First-principles data

Crystal & Space group & Case & Functional & Remark & Highest zone-center phonon [cm⁻¹] & experiment \\
\hline
GeIn$_2$Sb$_2$Te$_7$ & P3m1 & - & rVV10 & without LO-TO splitting & 156 & - \\
CdZnO$_2$ & R3m & at 8 GPa & LDA & without LO-TO splitting & 614 & - \\
Fe$_2$Co$_3$Ni$_3$ & Fmmm & - & EAM (force field) & without LO-TO splitting & 312 & - \\
L12 AuCu$_3$ & - & +3% uniaxial strain along [001] & PBEsol & without LO-TO splitting & 225 & - \\
wurtzite GaAs & P63mc & at 2 GPa & GFN1-xTB (tight binding) & without LO-TO splitting & 231 & GaAs (P63mc): highest zone-centre phonon 267 cm⁻¹ (nanostructure, Raman scattering at room temperature) \\
Pb$_2$Zn$_2$Se$_2$TeS & P3m1 & - & PET-MAD-S 1.6 (machine-learned potential) & without LO-TO splitting & 275 & - \\
Ga$_2$PAs & C2 & - & GFN1-xTB (tight binding) & without LO-TO splitting & 319 & - \\
cubic Laves phase LuAl$_2$ & - & - & PW91 & without LO-TO splitting & 428 & - \\
WAl & P-6m2 & on the lattice of TiAl & PBE & without LO-TO splitting & 305 & - \\
zinc-blende SiGe & F-43m & at 3 GPa & Tersoff (force field) & without LO-TO splitting & 466 & Si0.5Ge0.5 (diamond-type random alloy, Fd-3m): highest zone-centre phonon 490 cm⁻¹ (film, 300 K, Raman scattering) \\
In2AlAsSb2 & P3m1 & - & r2SCAN & without LO-TO splitting & 318 & - \\
Ta$_3$NbC$_4$ & Pmmm & - & PET-OMAD-S (machine-learned potential) & without LO-TO splitting & 661 & - \\
D03 Fe3Ga & Fm-3m & - & MACE-MPA-0 (machine-learned potential) & without LO-TO splitting & 235 & - \\
4H-SiC & - & - & PBE & without LO-TO splitting & 894 & SiC (3-layer polytype, F-43m): highest zone-centre phonon 795 cm⁻¹ (Raman) \\
1T-HfS2 & P-3m1 & +3% biaxial strain in the (0001) plane & MACE-MPA-0+D3(BJ) (machine-learned potential) & without LO-TO splitting & 316 & unstrained HfS2 (1T, P-3m1): highest zone-centre phonon 340.2 cm⁻¹ (300 K, Raman scattering) \\
TaWMo$_2$ & P2/m & - & PET-MAD-S 1.6 (machine-learned potential) & without LO-TO splitting & 217 & - \\
ZnSiO$_3$ & C2/m & - & PBE & without LO-TO splitting & 879 & - \\
Mg$_2$Zn$_3$O$_5$ & Cm & - & rigid-ion Morse (force field) & without LO-TO splitting & 656 & - \\
Pd$_2$Si & Fm-3m & +1.5% biaxial strain in the (001) plane, other dimensions held & PBEsol & without LO-TO splitting & 306 & - \\
TaN & P6$_3$mc & - & r2SCAN & without LO-TO splitting & 660 & - \\
Ir2Sb & Fm-3m & - & AM05 & without LO-TO splitting & 229 & - \\
ZrTe2 & - & sheet & CHGNet 0.3.0 (machine-learned potential) & without LO-TO splitting & 123 & - \\
PdBr2 & C2/c & +1.2% shear strain between [001] and [010] & PBE+D3(BJ) & without LO-TO splitting & 260 & - \\
Ge$_3$C & P3m1 & - & GFN1-xTB (tight binding) & without LO-TO splitting & 559 & - \\
CuPt-ordered GaAlAs$_2$ & - & +1.5% uniaxial strain along [1-100] & PET-OMat-S (machine-learned potential) & without LO-TO splitting & 346 & - \\
InAlB2P4 & R3m & - & PET-MAD-S 1.6 (machine-learned potential) & without LO-TO splitting & 748 & - \\
hexagonal close-packed Nb & - & - & PET-MAD-S 1.6 (machine-learned potential) & without LO-TO splitting & 233 & - \\
LaYAl2O6 & R32 & - & LDA & without LO-TO splitting & 777 & - \\
MgZnO$_2$ & P-4m2 & +1% biaxial strain in the (001) plane, other dimensions held & rigid-ion Morse (force field) & without LO-TO splitting & 586 & - \\
Ga$_3$AlSb$_4$ & P3m1 & - & LDA & without LO-TO splitting & 329 & - \\
beta-Si$_3$N$_4$ & - & -1.2% biaxial strain in the (0001) plane & PBEsol & without LO-TO splitting & 1060 & unstrained Si3N4 (beta, P63/m): highest zone-centre phonon 1045 cm⁻¹ (ceramic, 300 K, micro-Raman) \\
rutile GeO2 & P42/mnm & - & PET-OMat-S (machine-learned potential) & without LO-TO splitting & 781 & highest zone-centre phonon 870 cm⁻¹ (rutile, single crystal, nonpolarized backscattering Raman) \\